Calculated properties

GGA-PBE gives B2 RuZr (at 12 GPa) an average volume per atom of 16.4 Å³/atom. In experiments on RuZr (Pm-3m) at ambient pressure, the volume is 17.21 Å³/atom (diffraction).
PBE+U gives BaFeNaO₃ [Cmce] an average volume per atom of 17.8 Å³/atom.
Stillinger-Weber (force field) predicts that ordered CdS₀.₅Se₀.₅ [P3m1] (+1.5% biaxial strain in the (11-20) plane) has an average volume per atom of 26.8 Å³/atom.
GGA-PBEsol predicts that NiPd₂PtSi₄ [Pm] (+1% biaxial strain in the (010) plane) has an average volume per atom of 14.1 Å³/atom.